Calculated properties

1. WCu₅ (No. 182): PET-OMat-S (machine-learned potential) ΔEf 0.33 eV/atom
2. SbI3, sheet: SCAN (remark: doubtful: it includes the strain energy of another functional's geometry) ΔEf -0.53 eV/atom
3. Ga₂AlAs₃ (No. 119): PET-MAD-S 1.6 (machine-learned potential) ΔEf -0.50 eV/atom
4. Fe₃W (No. 225): SCAN (remark: doubtful: it includes the strain energy of another functional's geometry) ΔEf 0.05 eV/atom
5. V₂WTi (No. 225): SevenNet-0 (machine-learned potential) ΔEf -0.14 eV/atom
6. LaB5C (P4mm): PET-MAD-S 1.6 (machine-learned potential) ΔEf -0.42 eV/atom
7. CdHgZnTe3 (Imm2): MACE-MPA-0 (machine-learned potential) ΔEf -0.38 eV/atom
8. ZrSnS₄ (No. 10), 2D sheet, 1L nanosheet: r2SCAN+D3(BJ) ΔEf -1.08 eV/atom
9. InGaAlP₃ (No. 156): PET-MAD-S 1.6 (machine-learned potential) ΔEf -0.51 eV/atom
10. LaCu2Sn2 (P4/nmm): PBE+D3(BJ) (remark: doubtful: it includes the strain energy of another functional's geometry) ΔEf -0.43 eV/atom
11. CsI (Fm-3m): GGA-PBE ΔEf -1.67 eV/atom; vs expt.: CsI (Pm-3m): formation enthalpy -83.9 kcal/mol (298 K)
12. Mg₃Sn₂PbS₃Se₃ (No. 8): GGA-PBE ΔEf -0.84 eV/atom
13. GeSiO₄ (No. 65): r²SCAN (remark: doubtful: it includes the strain energy of another functional's geometry) ΔEf -2.35 eV/atom
14. AuAl (No. 11): LDA (remark: doubtful: it includes the strain energy of another functional's geometry) ΔEf -0.46 eV/atom; vs expt.: AuAl (β): formation enthalpy -77.4 kJ/mol
15. MoSi₄C₅ (No. 156): PET-MAD-S 1.6 (machine-learned potential) ΔEf -0.10 eV/atom
16. MgCd5SSe2Te3 (Cm): GGA-PBE ΔEf -0.60 eV/atom
17. Mg₂SnGeN₄ (No. 7): GGA-PBEsol (remark: doubtful) ΔEf -0.54 eV/atom
18. Al₂In₂Sb₃N (No. 35): MS2 (remark: doubtful: it includes the strain energy of another functional's geometry) ΔEf -0.04 eV/atom
19. L12 Ag₃Au (No. 221): PET-MAD-S 1.6 (machine-learned potential) ΔEf -0.05 eV/atom
20. RhCuAl₄ (No. 97): GGA-PBEsol (remark: doubtful: it includes the strain energy of another functional's geometry) ΔEf -0.43 eV/atom
21. Na₃Ba₂SrP₃ (No. 38): MACE-MPA-0 (machine-learned potential) ΔEf -0.79 eV/atom
22. HfZrS₂Te₂ (No. 6), 2D sheet, 1L nanosheet: PBE+D3(BJ) ΔEf -1.15 eV/atom
23. Si₂SeS₃ (No. 5): PBE+D3 (remark: doubtful: it includes the strain energy of another functional's geometry) ΔEf -0.65 eV/atom
24. Mg2PCl (P-6m2): GGA-PBE (remark: doubtful: it includes the strain energy of another functional's geometry) ΔEf -0.96 eV/atom
25. NbWTi₂O₈ (No. 8): rSCAN (remark: doubtful: it includes the strain energy of another functional's geometry) ΔEf -2.79 eV/atom
26. Ba₂HfO₄ (No. 139): MS2 (remark: doubtful: it includes the strain energy of another functional's geometry) ΔEf -3.31 eV/atom
27. FeMo₂Ni₂ (No. 12): LAK (remark: not the ground state; doubtful: it includes the strain energy of another functional's geometry) ΔEf 0.14 eV/atom
28. SiGe₇ (No. 146): MS2 (remark: doubtful: it includes the strain energy of another functional's geometry) ΔEf 0.15 eV/atom
29. HfZrVRe3 (P63mc): SevenNet-l3i5 (machine-learned potential) ΔEf -0.40 eV/atom
30. MnP-type CrP (Pnma): PET-OMat-S (machine-learned potential) ΔEf -0.56 eV/atom; vs expt.: formation enthalpy -124.2 kJ/mol (298.15 K, chemical vapour transport equilibria)
31. fluorite-type Al₂Cu: GGA-PBEsol (remark: doubtful: it includes the strain energy of another functional's geometry) ΔEf -0.18 eV/atom; vs expt.: Al2Cu (θ, I4/mcm): formation enthalpy -40.2 kJ/mol
32. Ga₄AlAs₃Sb₂ (No. 8): r²SCAN (remark: doubtful: it includes the strain energy of another functional's geometry) ΔEf -0.37 eV/atom